Zn2NCl in P3m1, #156 (+2% (0001) biaxial strain) was studied in SevenNet-0+D3(BJ) (machine-learned potential), where its wavenumber of the lowest-lying optical phonon at the Brillouin zone centre (negative if imaginary) equals 60.16 cm-1.
Within PET-OMat-S (machine-learned potential), cubic aluminum phosphide (-1.6% (001) biaxial strain) is found to have a wavenumber of the lowest-lying optical phonon at the Brillouin zone centre (negative if imaginary) of 433.6 cm-1.
Within PET-OMat-S (machine-learned potential), TiNbCu3 in I4mm, #107 is found to have a wavenumber of the lowest-lying optical phonon at the Brillouin zone centre (negative if imaginary) of 120.9 cm-1.
TiW in Cmmm, #65 (uniaxial strain ∥ [010]: -3%) was studied in PET-MAD-S 1.6 (machine-learned potential), where its wavenumber of the lowest-lying optical phonon at the Brillouin zone centre (negative if imaginary) equals 140.2 cm-1.
strontium zinc oxide in P4/mmm, #123 was studied in rigid-ion Morse (force field), where its wavenumber of the lowest-lying optical phonon at the Brillouin zone centre (negative if imaginary) equals -234.0 cm-1.
Within GGA-PBE, a two-dimensional crystal of zinc chloride (ε_biax = -1% in plane) is found to have a wavenumber of the lowest-lying optical phonon at the Brillouin zone centre (negative if imaginary) of 113.0 cm-1.
La2NiZnO6 in R-3, #148 (+3% uniaxial deformation along [0001], cell otherwise fixed) was studied in GGA-PBEsol, where its wavenumber of the lowest-lying optical phonon at the Brillouin zone centre (negative if imaginary) equals -48.86 cm-1.
Hf3TiS8 in Pmm2, #25 was studied in MACE-MPA-0 (machine-learned potential), where its wavenumber of the lowest-lying optical phonon at the Brillouin zone centre (negative if imaginary) equals 35.68 cm-1.
Within PET-MAD-S 1.6 (machine-learned potential), Ga2AlAsSb2 in Imm2, #44 is found to have a wavenumber of the lowest-lying optical phonon at the Brillouin zone centre (negative if imaginary) of 61.11 cm-1.
BaCaSn2O6 in Amm2, #38 was studied in MACE-MPA-0 (machine-learned potential), where its wavenumber of the lowest-lying optical phonon at the Brillouin zone centre (negative if imaginary) equals -86.90 cm-1.
Ta2NbC3 in I4/mmm, #139 was studied in PET-OMAD-S (machine-learned potential), where its wavenumber of the lowest-lying optical phonon at the Brillouin zone centre (negative if imaginary) equals 109.6 cm-1.
TiCoAl2 in Fm-3m, #225 was studied in r²SCAN, where its wavenumber of the lowest-lying optical phonon at the Brillouin zone centre (negative if imaginary) equals 163.6 cm-1.
Within GGA-PBE, a two-dimensional crystal of indium monosulfide (uniaxial strain of +0.75% in the sheet plane, transverse to the shortest primitive vector) is found to have a wavenumber of the lowest-lying optical phonon at the Brillouin zone centre (negative if imaginary) of 43.25 cm-1.
Within EAM (force field), hcp nickel is found to have a wavenumber of the lowest-lying optical phonon at the Brillouin zone centre (negative if imaginary) of 145.3 cm-1.
Within GFN1-xTB (tight binding), InAl2P2As in Imm2, #44 is found to have a wavenumber of the lowest-lying optical phonon at the Brillouin zone centre (negative if imaginary) of 45.63 cm-1.
GaIn3N4 in P-43m was studied in PET-OMat-S (machine-learned potential), where its wavenumber of the lowest-lying optical phonon at the Brillouin zone centre (negative if imaginary) equals 118.8 cm-1.
HgBe5Te6 in Cm was studied in PET-MAD-S 1.6 (machine-learned potential), where its wavenumber of the lowest-lying optical phonon at the Brillouin zone centre (negative if imaginary) equals 45.72 cm-1.
Within SevenNet-0 (machine-learned potential), MgInAlO4 in R3m, #160 (+2% uniaxial deformation along [1-100], cell otherwise fixed) is found to have a wavenumber of the lowest-lying optical phonon at the Brillouin zone centre (negative if imaginary) of 110.7 cm-1.
Within PBE+D3(BJ), WMoS4 in P-6m2, #187 (+1.5% (0001) biaxial strain) is found to have a wavenumber of the lowest-lying optical phonon at the Brillouin zone centre (negative if imaginary) of 32.96 cm-1 and an orientationally averaged electronic relative permittivity ε_r,∞ of 12.38.
Within PET-OMat-S (machine-learned potential), HgZnS2 in P3m1, #156 (in the unit cell of HgZnSe2) is found to have a wavenumber of the lowest-lying optical phonon at the Brillouin zone centre (negative if imaginary) of 43.92 cm-1.
4H-silicon carbide (at 6 GPa) was studied in GGA-PBEsol, where its wavenumber of the lowest-lying optical phonon at the Brillouin zone centre (negative if imaginary) equals 188.4 cm-1 and its orientationally averaged electronic relative permittivity ε_r,∞ equals 7.092. Measurements on SiC (4-layer polytype, P63mc) at ambient pressure find an electronic permittivity of 6.78 (along c, fit to measured refractive indices).
Ge2OF5 in C2/m, #12 was studied in SevenNet-0 (machine-learned potential), where its wavenumber of the lowest-lying optical phonon at the Brillouin zone centre (negative if imaginary) equals -70.98 cm-1.
Within r²SCAN, NiAs-type NiTe in P63/mmc (-0.5% biaxial strain in the (0001) plane) is found to have a wavenumber of the lowest-lying optical phonon at the Brillouin zone centre (negative if imaginary) of 98.77 cm-1.
Within GGA-PBEsol, lanthanum hexaboride in Pm-3m, #221 is found to have a wavenumber of the lowest-lying optical phonon at the Brillouin zone centre (negative if imaginary) of 185.2 cm-1.